Calculated properties

At the HSE06 level, Bi₂RuTiO₆ (C2/m, #12) shows a calculated bandgap of 0.00 eV. According to GFN1-xTB (tight binding), simple cubic silicon (initial space group R3̄m) has an atomic volume of 17.4 A^3/atom. Experiment gives Si (Fd-3m) a volume of 20.02 Å³/atom (298 K, diffraction). According to LDA, V3B2 (P4/mbm) (-0.8% biaxial strain in the (001) plane) has a D(E) averaged from about 0.2 eV below to about 0.2 eV above E_F of 0.354 states/eV per atom. At the PBEsol level, Sn₄Si₉C (Cm, #8) (uniaxial strain ∥ [001]: -0.8%) shows a strain energy per atom of 0.619 meV/atom and a uniaxial stress (+ tensile, − compressive) of -1.148 GPa.